First-principles data

Q: What does HSE06+D3(BJ) give for ReTaS3Se (P3m1)?
A: The formation energy per atom is -0.8 eV per atom.

Task: estimate the HSE06+D3(BJ) result for 1T-hafnium(IV) selenide (P-3m1) (under 6 GPa pressure) (remark: doubtful: the gap is so narrow that the bands may be crossed or inverted).
Answer: calculated band gap 0.1 eV
Experiment gives HfSe2 (P-3m1) a band gap of 1.13 eV (n-type).

Q: What does DFT-r2SCAN give for Sn2SiGe5 (Cm)?
A: The volume per atom is 25 Å^3/atom.

Task: estimate the HISS result for Pb8Si7C (R3m).
Answer: calculated band gap 0.0 eV

Q: What does DFT-PBEsol give for coesite (SiO2) (C2/c) (+1% biaxial strain in the (010) plane) (remark: without LO-TO splitting)?
A: The highest optical phonon frequency at Γ is 1186 cm^-1.
When unstrained SiO2 (P42/mnm) is measured, the highest zone-centre phonon is 966.2 cm⁻¹ (Raman).

Task: estimate the DFT-HSE06 result for Zn4S3Te (R3m) (-4.5% strain along [0001], no Poisson relaxation).
Answer: calculated band gap 1.4 eV

Q: What does rigid-ion Morse (force field) give for Mg6ZrO8 (Fm-3m)?
A: The frequency of the lowest Γ-point optical mode (negative values denote imaginary frequencies) is 118.0 cm^-1.

Q: What does GAM give for MgLi2GeSe4 (I-4)?
A: The hole effective mass (harmonic mean over directions) is 0.585 m₀.

Task: estimate the DFT-PBEsol result for ZnAuLa2Si2 (P-6m2).
Answer: D(E) averaged from about 0.2 eV below to about 0.2 eV above EF 0.893 states/eV per atom

Task: estimate the DFT-HSE06 result for ZnCoRhTa (I-4m2) (under 10 GPa pressure).
Answer: D(E) averaged from about 0.2 eV below to about 0.2 eV above EF 0.243 states/eV per atom and mean magnitude of the group velocity on the Fermi surface 7.251 10⁵ m/s

Q: What does DFT-r2SCAN give for HgAg2GeS4 (I-42m) (biaxial ε∥ = -3%, (001) plane) (remark: without LO-TO splitting)?
A: The highest optical phonon frequency at Γ is 387 cm^-1.

Task: estimate the DFT-PBEsol result for TaNbC2 (R-3m).
Answer: phonon-induced electrical resistivity parallel to the basal plane at 300 K 17.43 micro-ohm cm, c-axis resistivity due to electron-phonon scattering at 300 K 19.30 micro-ohm cm, electron-phonon interaction constant lambda 0.755 and mean free path le of conduction electrons at 300 K 4.450 nm